[DFT (r2SCAN)] O₈Rb₃Ta (space group I4̄2m, tetragonal): mean atomic volume = 17 Å^3/atom [observed: volume = 16.76 Å³/atom (diffraction)]
[DFT (PBE)] GePdPtSi (space group Pm, monoclinic): mean atomic volume = 16 Å^3/atom
[DFT (PBEsol)] AlInSb₂ (space group I4̄2d, tetragonal): mean atomic volume = 32 Å^3/atom
[DFT (PBEsol)] CuS₃Ta (space group Pnma, orthorhombic), +0.5% biaxial strain in the (001) plane: mean atomic volume = 19 Å^3/atom [observed: unstrained CuS3Ta (Pnma): volume = 19.80 Å³/atom (diffraction)]
[PET-MAD-S 1.6 (machine-learned potential)] CTi (space group P6₃/mmc, hexagonal), at 10 GPa: mean atomic volume = 10 Å^3/atom [observed: CTi (Fm-3m) at ambient pressure: volume = 10.13 Å³/atom (diffraction)]
[PET-MAD-S 1.6+D3(BJ) (machine-learned potential)] AlGaIn₂N₄ (space group P3m1, trigonal), +1.2% uniaxial strain along [0001]: mean atomic volume = 13 Å^3/atom
[DFT (r2SCAN)] HfNbO₆Pb₂ (space group Fm3̄m, cubic): mean atomic volume = 14 Å^3/atom
[DFT (PBEsol)] InGa5N6 (space group R3): mean atomic volume = 12 Å^3/atom
[optB88-vdW] S₃SeSn₂ (space group P3m1, trigonal), -0.5% biaxial strain in the (0001) plane: mean atomic volume = 24 Å^3/atom
[GFN1-xTB (tight binding)] W4S4Se3Te (space group Pm) (remark: doubtful: it relaxed to a cell whose proportions differ from the given one's by over 8%): mean atomic volume = 18 Å^3/atom
[rev-vdW-DF2] GeO₈Pb₇ (space group Cm, monoclinic), +2% biaxial strain in the (001) plane: mean atomic volume = 19 Å^3/atom
[MACE-MPA-0 (machine-learned potential)] PdNiGe (space group P63/mmc): mean atomic volume = 14 Å^3/atom
[DFT (PBEsol)] In₃Pt₂ (space group P3̄m1, trigonal): mean atomic volume = 20 Å^3/atom
[PET-MAD-S 1.6 (machine-learned potential)] CGeSiSn (space group P3m1, trigonal), +1.6% biaxial strain in the (0001) plane: mean atomic volume = 19 Å^3/atom
[DFT (PBEsol)] CdSnSb2 (space group R3m), +0.75% uniaxial strain along [1-100]: mean atomic volume = 34 Å^3/atom
[PET-OMAD-S (machine-learned potential)] ScNbO4 (space group P-4m2), at 20 GPa: mean atomic volume = 10 Å^3/atom
[DFT (PBEsol)] HfZr (space group P6̄m2, hexagonal), -1% biaxial strain in the (0001) plane: mean atomic volume = 22 Å^3/atom
[PBE+D3(BJ)] hexagonal GaTe: mean atomic volume = 30 Å^3/atom [observed: GaTe (C2/m): volume = 29.94 Å³/atom (diffraction)]
[MACE-MPA-0 (machine-learned potential)] ClCsO₃ (space group P2₁/m, monoclinic): mean atomic volume = 24 Å^3/atom [observed: ClCsO3 (R3m): volume = 19.67 Å³/atom (298 K, diffraction)]
[WC] NbO₆ScSr₂ (space group I4/m, tetragonal), +1.5% uniaxial strain along [100]: mean atomic volume = 13 Å^3/atom
[DFT (PBE)] Ga2AsSb (space group Pmc21), -2% uniaxial strain along [100]: mean atomic volume = 26 Å^3/atom
[DFT (PBE)] FeGe₂Ni (space group Pmc2₁, orthorhombic), -0.75% biaxial strain in the (001) plane: mean atomic volume = 14 Å^3/atom
[EAM (force field)] TiWCo4 (space group F-43m), -3% uniaxial strain along [110]: mean atomic volume = 13 Å^3/atom
[GFN1-xTB (tight binding)] rutile O₂Ru, +1.2% biaxial strain in the (001) plane: mean atomic volume = 11 Å^3/atom [observed: unstrained O2Ru (P42/mnm): volume = 10.45 Å³/atom (diffraction)]